Computed values

CaSrSTe (R3m) by MS1 → computed E_g 2.09 eV
CaCrRh2 (No. 123), pressurized to 3 GPa by WC → computed E_g 0.00 eV
GaGeSb (No. 164) by r2SCAN meta-GGA → computed E_g 0.00 eV
MoSi (No. 198) by GGA-PBEsol → computed E_g 0.00 eV
CrB2 (No. 166), biaxially strained by +1.2% in the (10-10) plane by LAK → computed E_g 0.00 eV [observed: unstrained CrB2 (P6/mmm): band gap = 0 eV (a metal, no gap)]
Au2In4Sn (I4mm), -1.2% uniaxial strain along [001] by r2SCAN meta-GGA → computed E_g 0.00 eV
Co3Pt (No. 187) by r2SCAN meta-GGA → computed E_g 0.00 eV
Sr3Sb2O8 (No. 166) by GW (G₀W₀@PBE) → computed E_g 4.85 eV
LiTlO (No. 12) by HSE06+D3 → computed E_g 1.13 eV
Hf3AlN (No. 63) by HSE06 hybrid DFT → computed E_g 0.00 eV
Li2Nb2SeTe3 (P3m1), at 4 GPa by HSE06 hybrid DFT → computed E_g 0.89 eV
Y3AlO6 (No. 146), pressurized to 9 GPa by PBE0@PBE → computed E_g 7.19 eV
ordered In0.5Al0.5Bi (No. 8) by GGA-PBEsol → computed E_g 0.00 eV
Pb6S2SeTe3 (C2/m), +1.5% biaxial strain in the (001) plane, other dimensions held by HSE06 hybrid DFT → computed E_g 1.13 eV
LiCuN (No. 31) by HSE06 hybrid DFT → computed E_g 0.00 eV
ordered Ba0.5Sr0.5Ni3 (No. 166), pressurized to 6 GPa by GGA-PBEsol → computed E_g 0.00 eV
Zr4FeIr3 (No. 139) by optB88-vdW → computed E_g 0.00 eV
LiAgB2S4 (I-4), +2.25% shear strain between [110] and [001] by TPSSh → computed E_g 2.77 eV
LaAlP2O6 (R-3m) by HSE06 hybrid DFT → computed E_g 4.32 eV
Pt2Cu3Al5 (No. 123), +3.6% [110] uniaxial strain by HSE06 hybrid DFT → computed E_g 0.00 eV
C3H20Cl2N2O5Pt (No. 2), pressurized to 0.5 GPa by DD-r2SCANH → computed E_g 5.70 eV
CsGaBr6 (No. 1) by GW (G₀W₀@r2SCAN) → computed E_g 4.95 eV
Ti4S2Se5Te (P3m1), on the lattice of Hf4S2Se5Te by r2SCAN+D3(BJ) → computed E_g 0.00 eV
ReWCr10 (No. 2), biaxially strained by +1% in the (001) plane by r2SCAN meta-GGA → computed E_g 0.00 eV